We ran rVV10 on a freestanding sheet of Bi3S4 in R-3m (1 layer) and found that its ΔHf is -0.4 eV atom⁻¹. When CuHg2AlTe4 in Pmn21 is calculated with DFT-PBEsol, the ΔHf is -0.2 eV atom⁻¹. When ilmenite-type calcium metastannate is calculated with SCAN+rVV10 (remark: doubtful: it includes the strain energy of another functional's geometry), the ΔHf is -2.6 eV atom⁻¹. When ZrSnSe4 in Imm2 is calculated with vdW-DF-cx (remark: doubtful: it includes the strain energy of another functional's geometry), the ΔHf is -0.9 eV atom⁻¹. We ran SG4 on Y2Rh2Zn in C2/c (remark: doubtful: it includes the strain energy of another functional's geometry) and found that its ΔHf is -0.7 eV atom⁻¹. We ran hybrid DFT (HSE06) on Ta3V3Rh2 in R32 (remark: doubtful: it includes the strain energy of another functional's geometry) and found that its ΔHf is -0.4 eV atom⁻¹. We ran hybrid DFT (HSE06) on MnAu6Ag2 in C2/m (remark: doubtful: it includes the strain energy of another functional's geometry) and found that its ΔHf is -0.2 eV atom⁻¹. When Hf3Fe in Cmcm is calculated with SevenNet-0 (machine-learned potential), the ΔHf is -0.2 eV atom⁻¹. When Cr12GaSn2 in I4/m is calculated with MACE-MPA-0 (machine-learned potential), the ΔHf is 0.2 eV atom⁻¹. We ran DFT (r2SCAN) on Ti5Ru7 in P-3m1 and found that its ΔHf is -0.3 eV atom⁻¹. We ran DFT (r2SCAN) on Hf2TiMo9 in Immm and found that its ΔHf is -0.1 eV atom⁻¹. We ran revTPSS on HgIn4P4S in R3m (remark: doubtful: it includes the strain energy of another functional's geometry) and found that its ΔHf is -0.2 eV atom⁻¹. We ran hybrid DFT (HSE06) on Zr2Co2Cu in P4/mbm (remark: doubtful: it includes the strain energy of another functional's geometry) and found that its ΔHf is 0.1 eV atom⁻¹. When MgTi in P4/nmm is calculated with DFT (LDA) (remark: doubtful: it includes the strain energy of another functional's geometry), the ΔHf is 0.0 eV atom⁻¹. We ran r²SCAN+D3(BJ) on Ti3Se5Te in P31m and found that its ΔHf is -1.2 eV atom⁻¹. We ran DFT (LDA) on Sc2AlN3 in C2/m (remark: doubtful: it includes the strain energy of another functional's geometry) and found that its ΔHf is -2.2 eV atom⁻¹. When ordered Zr0.5Ti0.5O2 in P-421m is calculated with DFT-PBEsol, the ΔHf is -3.3 eV atom⁻¹. Measurements on ZrTiO4 (Pbcn) find a formation enthalpy of -2024.1 kJ/mol (298 K). We ran SevenNet-l3i5 (machine-learned potential) on TaCoP in Pnma and found that its ΔHf is -0.9 eV atom⁻¹. When TaW3N4 in P-6m2 is calculated with r²SCAN+SOC (remark: doubtful: it includes the strain energy of another functional's geometry), the ΔHf is -0.4 eV atom⁻¹. We ran BEEF-vdW on Ni4InSn6 in I-42m (remark: doubtful: it includes the strain energy of another functional's geometry) and found that its ΔHf is -0.1 eV atom⁻¹. We ran hybrid DFT (HSE06) on NiAuSn6 in R-3 (remark: doubtful: it includes the strain energy of another functional's geometry) and found that its ΔHf is 0.0 eV atom⁻¹. We ran DFT-PBEsol on ordered In0.375Ga0.625As0.875Sb0.125 in Pm and found that its ΔHf is -0.2 eV atom⁻¹. We ran rev-vdW-DF2 on Ge2SnF8 in C2/m and found that its ΔHf is -2.3 eV atom⁻¹. When Mo8Ru in I4/mmm is calculated with DFT-PBEsol, the ΔHf is 0.1 eV atom⁻¹. We ran hybrid DFT (HSE06) on MnIr2Ni6 in P-1 (remark: not the ground state; doubtful: it includes the strain energy of another functional's geometry) and found that its ΔHf is -0.1 eV atom⁻¹. When Cs2NiH4 in I4/mmm is calculated with DFT (r2SCAN), the ΔHf is -0.2 eV atom⁻¹. When barite-type potassium borofluoride is calculated with rev-vdW-DF2 (remark: doubtful: it includes the strain energy of another functional's geometry), the ΔHf is -3.0 eV atom⁻¹. Experiment gives KBF4 (Pnma) a formation enthalpy of -1882 kJ/mol (298.15 K, National Bureau of Standards critical evaluation of thermochemical measurements). We ran r²SCAN+D3(BJ) on Hf2Ni2BiSb in C2/m and found that its ΔHf is -0.4 eV atom⁻¹. When ZrSn3S8 in P3m1 is calculated with rVV10, the ΔHf is -0.8 eV atom⁻¹. We ran GAM on NiSe (nickel monoselenide) in P63/m (remark: doubtful: it includes the strain energy of another functional's geometry) and found that its ΔHf is 0.0 eV atom⁻¹. In the lab, NiSe (phase not stated) shows a formation enthalpy of -74.893 kJ/mol, or -0.38811 eV/atom. We ran MS1 on MgScCu4 in F-43m (remark: doubtful: it includes the strain energy of another functional's geometry) and found that its ΔHf is -0.3 eV atom⁻¹. We ran hybrid DFT (HSE06) on Zr3Rh2PdAl3 in P-62m (remark: doubtful: it includes the strain energy of another functional's geometry) and found that its ΔHf is -1.0 eV atom⁻¹.